{"formula": "Cu2CdSiTe2S2", "sg": "C2", "case": "neutral Te monovacancy", "xc": "DFT-r2SCAN", "change in total cell magnetization due to one vacancy [μB]": 0.00}
{"formula": "K2BaTa2O7", "sg": "I4/mmm", "xc": "DFT-r2SCAN", "E_form [eV/atom]": -2.99}
{"formula": "Bi2TiO5(310) slab", "sg": "Cmc21", "xc": "DFT-PBEsol", "E_surf [J m⁻²]": 0.61}
{"formula": "rock salt YS", "sg": "Fm-3m", "xc": "r²SCAN+rVV10", "crystal density [g/cm^3]": 4.81, "cohesive energy Ec [eV/atom]": 6.02, "N(EF) [per eV per atom]": 0.442, "observed": "density 4.95 g/cm³ (cubic, theoretical density)"}
{"formula": "CuGe2As3", "sg": "Cc", "case": "(010) surface", "xc": "DFT-r2SCAN", "E_surf [J m⁻²]": 0.72}
{"formula": "Hf3Ta2Ge3(10-10) slab", "sg": "P63/mcm", "xc": "DFT-r2SCAN", "work function Φ [eV]": 4.71}
{"formula": "ScZrTe4", "sg": "P2/m", "xc": "r²SCAN+D4", "sliding barrier ΔE_slide [meV/Å^2]": 3.57, "energy barrier for interlayer sliding at the more resistant gap if two exist [meV/Å^2]": 3.57}
{"formula": "Ho3TaO7", "sg": "C2221", "xc": "DFT-r2SCAN", "high-frequency dielectric constant": 4.21, "lowest zone-center optical phonon frequency [cm⁻¹]": 70, "highest optical phonon frequency for q → 0 including the nonanalytic term [cm⁻¹]": 899}
{"formula": "Sr2Fe2OSe2F2", "sg": "I4/mmm", "case": "interstitial Ga atom", "xc": "DFT-r2SCAN", "remark": "with the framework broken", "Eb of one added Ga atom [eV]": -2.95}
{"formula": "Pd3S4", "sg": "R-3m", "xc": "r²SCAN+rVV10", "net magnetization [Bohr magnetons per atom]": 0.00}
{"formula": "YGa7(BF4)8", "sg": "I-42m", "xc": "DFT-HSE06", "calculated lowest direct bandgap [eV]": 1.56, "calculated SOC-corrected band gap [eV]": 1.54}
{"formula": "Sc2Cu2Si3(112) slab", "sg": "Cmcm", "case": "slab: large", "xc": "RPBE", "adsorption energy of atomic oxygen at the GGA-RPBE level [eV]": -1.41}
{"formula": "NaBi5Ta4O18(010) slab", "sg": "Cm", "xc": "band alignment in G0W0 (on r²SCAN's bands)", "remark": "from the mean of two faces 2.2 eV apart", "G0W0 ionization potential of the most stable surface [eV]": 6.93, "EA (G0W0) [eV]": 2.36}
{"formula": "Zn5Se4S(210) slab", "sg": "I-4", "xc": "DFT-r2SCAN", "adsorption energy of intact H2 (r²SCAN) [eV]": -0.05}
{"formula": "Rh3Cu2", "sg": "R-3m", "xc": "DFT-r2SCAN", "remark": "the magnetic order is undecided", "largest atomic magnetic moment [μB]": 0.20, "magnetisation μ0M [T]": 0.05, "modulus of the electron spin polarization P(EF) [%]": 13, "energy of the lowest non-ferromagnetic order relative to the ferromagnetic state [meV per magnetic atom]": 1}
{"formula": "BaCdAs2O7", "sg": "P-1", "xc": "r²SCAN+rVV10", "shear modulus [GPa]": 29, "modulus of elasticity in tension [GPa]": 77}
{"formula": "KSnTe2", "sg": "I4/mcm", "xc": "DFT-r2SCAN", "bulk modulus B0 [GPa]": 20}
{"formula": "Y2ScN3", "sg": "P-3m1", "case": "interstitial Cu atom", "xc": "the study of a defect (r²SCAN, against HSE06's band edges)", "mid-gap defect formation energy in the most favourable chemical-potential limit [eV]": 2.96, "ΔEf of the interstitial (EF at mid-gap, μ of the pure element) [eV]": 2.96}
{"formula": "SnTe", "sg": "Pnma", "xc": "rev-vdW-DF2", "average volume per atom [A^3/atom]": 32.1, "observed": "SnTe (Fm-3m): volume 31.45 Å³/atom (diffraction)"}
{"formula": "Cu3TaS4", "sg": "I-42m", "xc": "DFT-HSE06", "calculated lowest direct bandgap [eV]": 1.75, "calculated SOC-corrected band gap [eV]": 1.52, "observed": "Cu3TaS4 (P-43m): band gap 2.83 eV (powder, optical spectroscopy)"}
{"formula": "AuGeAs", "sg": "C2", "xc": "DFT-r2SCAN", "net magnetization [Bohr magnetons per atom]": 0.00}
{"formula": "L21 Co2NbAl", "xc": "DFT-r2SCAN", "E_form [eV/atom]": -0.46}
{"formula": "BaMgO2", "sg": "Cmcm", "xc": "DFT-r2SCAN", "net magnetization [Bohr magnetons per atom]": 0.00}
{"formula": "VFeAs2", "sg": "Pmc21", "xc": "DFT-r2SCAN", "lowest antisite pair formation energy [eV]": 0.32}
{"formula": "FeVTe2", "sg": "P21/c", "xc": "DFT-r2SCAN", "shear modulus [GPa]": 12, "modulus of elasticity in tension [GPa]": 30}
{"formula": "Pb2P3O10(010) slab", "sg": "Cm", "xc": "DFT-r2SCAN", "work function Φ [eV]": 7.65}
{"formula": "Sr8VMn15Sb16", "sg": "Cm", "xc": "r²SCAN+rVV10", "crystal density [g/cm^3]": 5.28, "decomposition energy (negative if stable) [meV atom⁻¹]": 17, "cohesive energy Ec [eV/atom]": 3.57}
{"formula": "GdAl4", "sg": "Imma", "case": "ion: Al, by: vacancy, directions: 1", "xc": "a learned potential (on structures that it relaxed and DFT didn't)", "Al vacancy migration barrier along the lowest-energy path (machine-learning potential) [eV]": 0.23}
{"formula": "Lu8Y7MoO18(O2)7(001) slab", "sg": "Cm", "xc": "DFT-r2SCAN", "remark": "may be polar", "E_surf [J m⁻²]": 0.85}
{"formula": "LaCu11Al", "sg": "C2/m", "xc": "DFT-r2SCAN", "mean formation energy of a set of vacancies [eV]": 1.11}
{"formula": "Hg2SnSiAs4", "sg": "I-4", "case": "(100) surface", "xc": "r²SCAN+rVV10", "E_surf [J m⁻²]": 0.72}
{"formula": "Li2BaGa3", "sg": "Cmcm", "xc": "DFT-r2SCAN", "crystal density [g/cm^3]": 4.73, "decomposition energy (negative if stable) [meV atom⁻¹]": 43, "cohesive energy Ec [eV/atom]": 2.69, "N(EF) [per eV per atom]": 0.37}